MgSn$_{4}$Te$_{5}$ in I4/m by r²SCAN (remark: doubtful: the gap is so narrow that the bands may be inverted) → m$_{e}$* 0.22 m_0
Bi$_{2}$S$_{3}$ in P2$_{1}$/c by rev-vdW-DF2 (remark: doubtful: it relaxed to a cell whose proportions differ from the given one's by over 8%) → m$_{e}$* 0.15 m_0 [measured: Bi2S3 (Pnma): electron mass 0.76 m_e (polycrystal, 3.4e+19 carriers per cm³, 295 K)]
BaTiS4 in C2/c, +2% biaxial strain in the (100) plane by WC → m$_{e}$* 2.82 m_0
anti-La2O3-type Mg$_{3}$N$_{2}$, -3% biaxial strain in the (11-20) plane by BLYP → m$_{e}$* 0.20 m_0